DFT results

DFT (r2SCAN) gives HgMg3Se3Te (space group P3m1) (+1.2% biaxial strain in the (11-20) plane) an energy relative to the unstrained cell of 1.706 meV/atom and a mean in-plane stress, positive in tension of 0.806 GPa.
DFT (r2SCAN) predicts that Ca2RhAgGa (space group Imm2) (on the lattice of Ca2RhCuGa) has a lowest optical phonon at the zone centre (negative if imaginary) of 85.31 cm⁻¹.
DFT (PBEsol) gives FeGaRhZr (space group F-43m) ((001) biaxial strain, ε<sub>∥</sub> = +1.5%, ε<sub>⊥</sub> = 0) a density of states within about 0.2 eV of the Fermi level of 0.176 states/eV per atom, a mean Fermi velocity of 2.734 10⁵ m/s, an energy relative to the unstrained cell of 8.737 meV/atom and a mean in-plane stress, positive in tension of 6.307 GPa.
DFT (PBEsol) predicts that AsBeCs<sub>2</sub>PRb<sub>2</sub> (space group R3m) (under biaxial strain of +1.5% in the (0001) plane) has a volume of 39.1 Å³/atom.
DFT (r2SCAN) gives NO<sub>2</sub>ScTi (space group I2<sub>1</sub>2<sub>1</sub>2<sub>1</sub>) a formation energy of -2.85 eV/atom.
MACE-MPA-0 (machine-learned potential) predicts that AlB<sub>3</sub>P<sub>2</sub>Sb<sub>2</sub> (space group P3m1) (remark: without LO-TO splitting) has a highest zone-center phonon of 510 cm-1.
hybrid DFT (HSE06) gives MnZn3Te4 (space group P-42m) (-0.8% biaxial strain in the (110) plane) a lattice constant a of 6.204 Å, a lattice constant c of 6.157 Å, a density of 5.336 g/cm³, a mean distance to the nearest neighbour of 2.667 Å, a shortest distance from Zn to its first shell of neighbours of 2.659 Å and a longest distance from Zn to its first shell of neighbours of 2.668 Å.
r2SCAN-L predicts that RuTi2 (space group I4/mmm) has a density of states within about 0.4 eV of the Fermi level of 1.030 states/eV per atom.
HSEsol predicts that ordered KI<sub>0.25</sub>Cl<sub>0.25</sub>Br<sub>0.5</sub> (space group I-4) has a theoretical band gap of 4.95 eV.
hybrid DFT (HSE06) gives α-AgGaO<sub>2</sub> (space group R-3m) (+2% axial strain in the [11-20] direction) a volume of 12.2 Å³/atom. Experiment gives unstrained AgGaO2 (Pna21) a volume of 13.59 Å³/atom (293 K, diffraction).
DFT (LDA) gives CsKO (space group P4/nmm) a formation energy of -1.00 eV/atom.
DFT (PBEsol) gives Al<sub>2</sub>AsBi<sub>3</sub>In<sub>2</sub> (space group Pmm2) a transverse speed of sound in a polycrystal of 1.779 km/s and an elastic Debye temperature of 186.0 K.
r2SCAN+D3(BJ) gives ordered CaSi<sub>0.5</sub>Ge<sub>0.5</sub>O<sub>3</sub> (space group Fm-3m) a static dielectric constant of 23.1.
DFT (r2SCAN) predicts that PdPtSe<sub>4</sub> (space group P-1) has a density of states within about 0.4 eV of the Fermi level of 0.307 states/eV per atom.
DFT (r2SCAN) gives AcK<sub>2</sub>Se<sub>4</sub>Y (space group P2/m) a lattice constant a of 7.617 Å, a lattice constant b of 4.389 Å, a lattice constant c of 8.048 Å, a density of 4.616 g/cm³, a mean distance to the nearest neighbour of 3.053 Å and a β of the conventional cell of 108.3 °.
DFT (LDA) predicts that wolframite-type InNbO<sub>4</sub> (remark: doubtful: it includes the strain energy of another functional's geometry) has a formation energy of -2.62 eV/atom.
GAM predicts that CoCrTa<sub>2</sub> (space group Fm-3m) has a density of states within about 0.2 eV of the Fermi level of 0.685 states/eV per atom, a mean Fermi velocity of 2.761 10⁵ m/s, a spin polarisation near the Fermi level of 46.19 %, a shear modulus (Hill average) of 106.8 GPa, a Young's modulus (Hill average) of 274.3 GPa and an elastic constant C11 of 354.3 GPa.
PBEsol+SOC predicts that Pt8NiAu (space group P4/m) (remark: doubtful: it includes the strain energy of another functional's geometry) has an energy of mixing from Pt4Au and Pt4Ni in the I4/m structure of 5.346 meV/atom.
hybrid DFT (HSE06) gives CsHS (space group P2<sub>1</sub>/m) a theoretical band gap of 4.26 eV.
DFT (r2SCAN) gives AgBrHI (space group Pm) a volume of 29.3 Å³/atom.
PET-OMat-S (machine-learned potential) predicts that AuInSc<sub>2</sub> (space group P4/mmm) has a volume of 21.3 Å³/atom.
r2SCAN+D3(BJ) gives Ge<sub>5</sub>P<sub>6</sub>Sn (space group Cm) a density of states within about 0.4 eV of the Fermi level of 0.050 states/eV per atom.
hybrid DFT (HSE06) gives MoP<sub>2</sub> (space group C2/m) (remark: doubtful: it includes the strain energy of another functional's geometry) a formation energy of -0.57 eV/atom.
MACE-MPA-0 (machine-learned potential) gives MoPRh (space group P-62m) a volume of 13.5 Å³/atom.
hybrid DFT (HSE06) predicts that GaPtSrY (space group Amm2) has a bulk modulus of 51 GPa.
DFT (r2SCAN) gives AgHg2InS4 (space group Cm) a volume of 25.4 Å³/atom.
HISS predicts that At<sub>2</sub>Cl (space group C2) (same cell size and shape as At<sub>2</sub>Br) has a theoretical band gap of 1.47 eV.
OFR2 predicts that AgCoCuTi (space group P4mm) (P = 2 GPa) has a density of states within about 0.2 eV of the Fermi level of 0.893 states/eV per atom and a mean Fermi velocity of 2.260 10⁵ m/s.
r2SCAN+rVV10 gives Ca<sub>2</sub>I<sub>2</sub>Te (space group R-3m) (same cell size and shape as Sr<sub>2</sub>TeI<sub>2</sub>) a lowest optical phonon at the zone centre (negative if imaginary) of 43.31 cm⁻¹.
DFT (PBEsol) predicts that S<sub>4</sub>SrW (space group I4<sub>1</sub>/a) has a hole mass (harmonic mean over directions) of 1.280 m_e.
DFT (PBEsol) gives Mo<sub>2</sub>Nb<sub>2</sub>W (space group I4/mmm) a resistivity times mean free path, ρλ (in the basal plane) of 6.718 10⁻¹⁶ Ω m², a resistivity times mean free path, ρλ (along c) of 8.114 10⁻¹⁶ Ω m², a Poisson's ratio (Hill average) of 0.323, a longitudinal speed of sound in a polycrystal of 5.752 km/s, a transverse speed of sound in a polycrystal of 2.943 km/s and an elastic Debye temperature of 388.0 K.
PET-OMat-S (machine-learned potential) predicts that ordered W<sub>0.5</sub>Mo<sub>0.5</sub>SiC<sub>2</sub> (space group P3m1) (under uniaxial strain of +2% in the [0001] direction, other dimensions fixed) (remark: without LO-TO splitting) has a highest zone-center phonon of 759 cm-1.